Simulation summary

Formula; Symmetry; System; Theory; Remark; Volume [Å³ per atom]; experiment
tetragonal ZnIn2SiTe4; I-42m; -; BEEF-vdW; -; 32.3; -
Cd3S2Se; Immm; at 0.5 GPa; LDA; -; 20.0; -
cubic ZnIrTaMg; F-43m; -; MS2; -; 15.3; -
rhombohedral WSnS4; R3m; -; r²SCAN+rVV10; -; 20.3; -
rhombohedral ordered In0.4Ga0.6P0.8Sb0.2; R3m; biaxially strained by +0.8% in the (0001) plane; r²SCAN+D3(BJ)-ATM; -; 24.1; -
BaCaPbBi; Pmmm; -; rev-vdW-DF2; -; 36.0; -
Nb3In; Pm-3n; +0.5% biaxial strain in the (110) plane; PET-OMAD-S (machine-learned potential); -; 18.3; unstrained Nb3In (Pm-3n): volume 18.64 Å³/atom (diffraction)
triclinic V2MnS4; P-1; -; r²SCAN; not the ground state; 17.1; -
orthorhombic SnZr3O8; Immm; -; PET-OMAD-S (machine-learned potential); -; 12.6; -
VTa3Nb2C6; P3m1; -; revTPSS; -; 10.8; -
tetragonal AlScBa; I4/mmm; -; r²SCAN; -; 33.0; -
triclinic ScIn2YO6; P1; -; SevenNet-0 (machine-learned potential); -; 13.7; -